{"compound": "tetragonal VTi₂Sr₃N₆", "space_group": "P4/nmm, No. 129", "method": "r2SCAN", "crystal density [g/cc]": 4.79, "E_hull (compound itself excluded from the hull) [meV atom⁻¹]": 46, "E_coh [eV per atom]": 5.51, "N(EF) [per eV per atom]": 0.09}
{"compound": "cubic Pd₁₆S₇", "space_group": "I4̄3m, No. 217", "method": "the learned potential PET-MAD, at its own relaxed structure and not DFT's", "volume V after geometry optimisation with a machine-learned force field [Å^3/atom]": 16.14, "formation energy ΔEf with structures relaxed and evaluated by a machine-learned interatomic potential [eV per atom]": -0.160, "ML-potential decomposition energy (negative if stable, all structures relaxed with the same potential) [meV atom⁻¹]": 166, "experiment": "volume 15.48 Å³/atom (diffraction), formation enthalpy -579 kJ/mol (give or take 0.016, at 298 K, by high-temperature mixing calorimetry)"}
{"compound": "orthorhombic TiCsF₅", "space_group": "Pnma, No. 62", "method": "r²SCAN+rVV10", "magnetic moment per atom [μB/atom]": 0.00}
{"compound": "monoclinic Bi₃Ba", "space_group": "C2/m, No. 12", "method": "r²SCAN+rVV10", "magnetic moment per atom [μB/atom]": 0.00}
{"compound": "NiAs2S4", "space_group": "Fd-3m", "method": "r²SCAN+rVV10", "crystal density [g/cc]": 4.31, "E_hull (compound itself excluded from the hull) [meV atom⁻¹]": 181, "E_coh [eV per atom]": 3.44, "N(EF) [per eV per atom]": 0.47}
{"compound": "CoNi2", "space_group": "P-3m1", "method": "r2SCAN", "crystal density [g/cc]": 9.23, "E_hull (compound itself excluded from the hull) [meV atom⁻¹]": 14, "E_coh [eV per atom]": 4.68, "N(EF) [per eV per atom]": 0.98}
{"compound": "monoclinic ZrMgLu₃N₅", "space_group": "Cm, No. 8", "system": "(312̄) surface plane", "method": "r2SCAN", "γ_surf [J/m^2]": 1.27}
{"compound": "Ni3RuSb3", "space_group": "P21", "method": "PBEsol", "cell volume per atom [Å^3/atom]": 16.1}
{"compound": "LaYO3", "space_group": "Cm", "method": "HSE06", "theoretical direct band gap [eV]": 5.28, "theoretical band gap in the presence of spin-orbit coupling [eV]": 5.06}
{"compound": "tetragonal FeSr₂LiN₂", "space_group": "P4₂/mnm, No. 136", "method": "HSE06", "theoretical direct band gap [eV]": 1.59}
{"compound": "triclinic Mo₂MgSe₇", "space_group": "P1, No. 1", "method": "r²SCAN+rVV10", "crystal density [g/cc]": 5.56, "E_hull (compound itself excluded from the hull) [meV atom⁻¹]": 46, "E_coh [eV per atom]": 3.98}
{"compound": "NiHf2O6", "space_group": "P-1", "method": "r²SCAN+U", "crystal density [g/cc]": 7.90, "E_hull (compound itself excluded from the hull) [meV atom⁻¹]": 151}
{"compound": "tetragonal iron(II) sulfide", "space_group": "I4̄m2, No. 119", "method": "r²SCAN+rVV10", "crystal density [g/cc]": 3.94, "E_coh [eV per atom]": 4.48, "experiment": "FeS (NiAs type, P63/mmc): cohesive energy 4.14 eV per atom; FeS (troilite, P-62c): density 4.83 g/cm³ (298 K, X-ray cell volume)"}
{"compound": "orthorhombic TaRu₂CrBa₂NaKO₁₂", "space_group": "Cmme, No. 67", "method": "r2SCAN", "bulk modulus B0 [GPa]": 179}
{"compound": "orthorhombic LuB₃O₆", "space_group": "Pca2₁, No. 29", "method": "r2SCAN", "crystal density [g/cc]": 6.04, "E_hull (compound itself excluded from the hull) [meV atom⁻¹]": 56, "E_coh [eV per atom]": 6.85}
{"compound": "orthorhombic FeMoC", "space_group": "Fdd2, No. 43", "method": "r2SCAN", "crystal density [g/cc]": 7.96, "E_hull (compound itself excluded from the hull) [meV atom⁻¹]": 190, "E_coh [eV per atom]": 5.89, "N(EF) [per eV per atom]": 0.53}
{"compound": "rhombohedral Ti₇K₇SbTe₁₃", "space_group": "R3, No. 146", "system": "double counting: fixed, bands: r2scan, kelvin: 600", "method": "r²SCAN+DMFT at 600 K with a fixed double counting", "magnetic-ion share of the DMFT DOS at the gap edge where that share is smaller (0 if gapless or if a wide band sets the gap) [%]": 0.00}
{"compound": "monoclinic Ir₂OS₃", "space_group": "Cm, No. 8", "method": "r²SCAN+rVV10", "crystal density [g/cc]": 8.81, "E_hull (compound itself excluded from the hull) [meV atom⁻¹]": 106, "E_coh [eV per atom]": 5.10}
{"compound": "Si2Bi2Se", "space_group": "R-3m", "method": "r²SCAN+rVV10", "magnetic moment per atom [μB/atom]": 0.00}
{"compound": "NbBi2Sb", "space_group": "C2/m", "method": "r²SCAN+rVV10", "enthalpy of formation [eV per atom]": -0.04}
{"compound": "tetragonal CuAgBaSiSe₄", "space_group": "I4̄, No. 82", "method": "DD-r²SCANH with spin-orbit coupling", "theoretical E_gap [eV]": 1.77}
{"compound": "FePd2Al3", "space_group": "P4/mmm", "system": "double counting: fixed, bands: r2scan, kelvin: 600", "method": "r²SCAN+DMFT at 600 K with a fixed double counting", "magnetic-ion share of the DMFT DOS at the gap edge where that share is smaller (0 if gapless or if a wide band sets the gap) [%]": 0.00}
{"compound": "rhombohedral In₃Lu₂P₅", "space_group": "R3̄m, No. 166", "method": "r²SCAN+rVV10", "theoretical E_gap [eV]": 0.00}
{"compound": "Hf4VC3P2", "space_group": "P-3m1", "system": "(10-14) surface", "method": "r2SCAN", "γ_surf [J/m^2]": 1.74}